Computed values

Crystal	Symmetry	Method	Remark	Mean atomic volume [A^3/atom]	lab value
tetragonal In2Te5 (diindium pentatelluride)	I4/m	SCAN	-	35.5	In2Te5 (C2/c): volume = 35.19 Å³/atom (diffraction)
orthorhombic Hf3Si3N8	Imm2	DFT (LDA)	-	10.9	-
cubic ordered Sn0.375Si0.125Ge0.5	P-43m	PET-OMat-S (machine-learned potential)	-	27.8	-
monoclinic Cd3HgS2Se2	Cm	Stillinger-Weber (force field)	-	26.3	-
orthorhombic CoCrFeO4	Imma	SevenNet-0 (machine-learned potential)	not the ground state	11.0	-
monoclinic Ti3GeO8	P2	rigid-ion Morse (force field)	-	10.1	-
cubic NaAg3Li4S4	P-43m	SevenNet-0 (machine-learned potential)	-	18.8	-
monoclinic HgMg5S4Se2	Cm	PET-OMAD-S (machine-learned potential)	-	24.1	-
monoclinic BiSbBr6	C2	DFT (LDA)	-	31.8	-
BiSbSe3	Cc	PET-OMat-S+D3(BJ) (machine-learned potential)	-	26.9	-
orthorhombic NbV	Cmmm	DFT (PBE)	-	15.9	-
Sn2S3Se	Pmc21	PET-OMat-S+D3(BJ) (machine-learned potential)	-	23.5	-
CuAu-ordered Al0.5Ga0.5N	-	DFT (r2SCAN)	-	10.9	-
monoclinic Sc3InGa2N6	C2/m	DFT (PBEsol)	-	10.8	-
monoclinic Bi3SbSeTe5	Pm	PBE+D3(BJ)	-	32.2	-
rock-salt TiC	Fm-3m	DFT (PBEsol)	-	9.9	volume = 10.13 Å³/atom (diffraction)
FeB-type YNi	-	DFT (PBEsol)	-	19.4	volume = 20.34 Å³/atom (diffraction)
tetragonal YNi2B2C (yttrium nickel borocarbide)	I4/mmm	DFT (PBE)	-	10.9	-
In	I4/mmm	DFT (PBEsol)	-	25.6	volume = 26.02 Å³/atom (diffraction)
tetragonal NiFe	P4mm	DFT (PBE)	-	11.3	NiFe (P4/mmm): volume = 11.49 Å³/atom (diffraction)
cubic VCr	Pm-3m	DFT (r2SCAN)	-	12.1	-
MnP-type NiSi	Pnma	MACE-MPA-0 (machine-learned potential)	-	12.1	volume = 12.15 Å³/atom (diffraction)
Mg3Cd2O5	Immm	PET-OMat-S (machine-learned potential)	-	11.3	-
orthorhombic Ga3PAsSb	Imm2	DFT (PBE)	-	24.7	-
InGa2As3	P3m1	DFT (PBE)	-	25.8	-
orthorhombic VRuNb2O8	Immm	MACE-MPA-0 (machine-learned potential)	-	11.5	-
monoclinic Sn2Pb2Si4C5Ge3	Pm	DFT (r2SCAN)	-	17.7	-
rhombohedral BiRuO3	R3c	MACE-MPA-0 (machine-learned potential)	-	12.8	-
orthorhombic Au3NbSe2S2	Cmm2	DFT (r2SCAN)	-	26.8	-
cubic RuSi2	Fm-3m	PET-OMat-S (machine-learned potential)	-	15.3	-
monoclinic ordered Al0.5Ga0.5As	Cm	MS2	-	23.0	-
monoclinic Li4Mg2SiGeO8	Pm	rigid-ion Morse (force field)	-	10.7	-